crystal & space group & system & functional & remark & result & experiment \\
\hline
AcPtAl & P4/nmm & - & DFT-r2SCAN & - & net spin moment 0.00 μB/atom & - \\
CrSbO$_3$ & Pnma & - & DFT-r2SCAN & - & volumetric mass density 6.49 g cm⁻³; decomposition energy (negative if stable) 204 meV atom⁻¹; energy of cohesion 4.63 eV atom⁻¹ & - \\
LiIrGe & Pnma & NM calculation & DFT-r2SCAN & - & cell volume per atom 15.8 Å3/atom & - \\
Cs$_2$CoO$_3$ & C2/m & - & DFT-r2SCAN & - & computed minimum vertical gap between the valence and conduction bands 1.07 eV & - \\
TmIr3B2 & P6/mmm & - & DFT-r2SCAN & - & volumetric mass density 16.08 g cm⁻³; decomposition energy (negative if stable) 0 meV atom⁻¹; DOS at the Fermi level 0.30 per eV per atom & - \\
calcium carbonate (CaCO$_3$) & P321 & - & DFT-r2SCAN & - & cell volume per atom 12.3 Å3/atom & CaCO3 (R-3c): volume 12.23 Å³/atom (298 K, diffraction) \\
Si$_4$BiAs$_5$ & P-3m1 & - & r²SCAN+rVV10 & - & cell volume per atom 24.7 Å3/atom & - \\
Rh$_2$Si & P-62m & - & DFT-r2SCAN & - & net spin moment 0.00 μB/atom & - \\
uranium pentoxide (U$_2$O$_5$) & P6$_3$/mmc & - & DFT-r2SCAN & - & computed band-gap energy 0.00 eV & - \\
Ba$_4$FeO$_5$ & P4/nmm & - & r²SCAN+U & - & net spin moment 0.00 μB/atom & - \\
BiHgO2I & P21/m & - & r²SCAN+D4 & - & cell volume per atom 23.5 Å3/atom & - \\
Dy$_4$Ni$_2$InGe$_4$ & C2/m & - & DFT-PBE & - & E$_{form}$ -0.79 eV atom⁻¹ & - \\
LuOCl & Pmmn & - & HSE06+D3 & - & cell volume per atom 20.2 Å3/atom & - \\
Ti$_3$Fe$_3$BeSi$_2$ & P-62m & - & DFT-PBE & - & volumetric mass density 5.60 g cm⁻³; decomposition energy (negative if stable) 30 meV atom⁻¹; energy of cohesion 5.42 eV atom⁻¹; DOS at the Fermi level 0.35 per eV per atom & - \\
Pb$_2$InF$_7$ & Cm & - & r²SCAN+rVV10 & - & E$_{form}$ -2.69 eV atom⁻¹ & - \\
Fe$_3$Cr$_8$S$_{16}$ & I-42d & - & DFT-r2SCAN & - & volumetric mass density 3.72 g cm⁻³; decomposition energy (negative if stable) -1 meV atom⁻¹; energy of cohesion 4.23 eV atom⁻¹ & - \\
ordered Cs$_{0.2}$K$_{0.8}$Cl & C2/m & - & the learned potential PET-MAD, at its own relaxed structure and not DFT's & - & volume V from ML-potential-only geometry optimization 33.72 Å3/atom; formation energy after relaxation with a machine-learned potential only -2.240 eV atom⁻¹; energy above the hull after geometry optimization with a machine-learning force field alone 19 meV atom⁻¹ & - \\
hexagonal soda ash & - & - & DFT-r2SCAN & - & volumetric mass density 2.44 g cm⁻³; decomposition energy (negative if stable) 27 meV atom⁻¹; energy of cohesion 4.90 eV atom⁻¹ & Na2CO3 (C2/m): density 2.53 g/cm³ (293 to 298 K), cohesive energy 2809.5 kJ/mol (298 K) \\
Na$_5$La$_3$O$_7$ & I-4m2 & - & r²SCAN+rVV10 & - & computed band-gap energy 1.88 eV & - \\
lithium orthothiophosphate (Li$_3$PS$_4$) & I4$_1$ & - & DFT-r2SCAN & - & volumetric mass density 1.86 g cm⁻³; energy of cohesion 3.45 eV atom⁻¹ & - \\
BaP$_2$N$_4$ & F-43m & - & DFT-r2SCAN & - & computed band-gap energy 2.88 eV & - \\
Y$_3$PS$_3$ & Pm-3m & - & DFT-HSE06 & - & computed minimum vertical gap between the valence and conduction bands 1.13 eV & - \\
UNi$_4$B & P6/mmm & - & DFT-r2SCAN & - & cell volume per atom 12.2 Å3/atom & - \\
Mn$_8$Al$_9$Si$_7$ & P4mm & - & DFT-r2SCAN & the magnetic order is undecided & net spin moment 0.10 μB/atom & - \\
LiGaTe2 & P-42c & - & r²SCAN+D4 & - & computed band-gap energy 1.05 eV & LiGaTe2 (I-42d): band gap 2.41 eV \\
CsRbZrI$_6$ & F-43m & - & r²SCAN+rVV10 & - & E$_{form}$ -1.43 eV atom⁻¹ & - \\
HfGeTe & P4/nmm & - & DFT-r2SCAN & - & E$_{form}$ -0.76 eV atom⁻¹ & - \\
ZnCoSe2 & R3m & - & r²SCAN+rVV10 & - & net spin moment 0.00 μB/atom & - \\
L12 ScIr3 & Pm-3m & - & DFT-r2SCAN & - & E$_{form}$ -0.66 eV atom⁻¹ & - \\
pyrite-type MgTe2 & Pa-3 & - & r²SCAN+rVV10 & - & volumetric mass density 5.31 g cm⁻³; decomposition energy (negative if stable) -29 meV atom⁻¹; energy of cohesion 2.99 eV atom⁻¹ & - \\
LaAgOTe & P4/nmm & - & r²SCAN+rVV10 & - & cell volume per atom 22.0 Å3/atom & - \\
Rb$_2$LiAgCl$_6$ & I4/mmm & - & HSEsol & - & computed band-gap energy 1.46 eV & - \\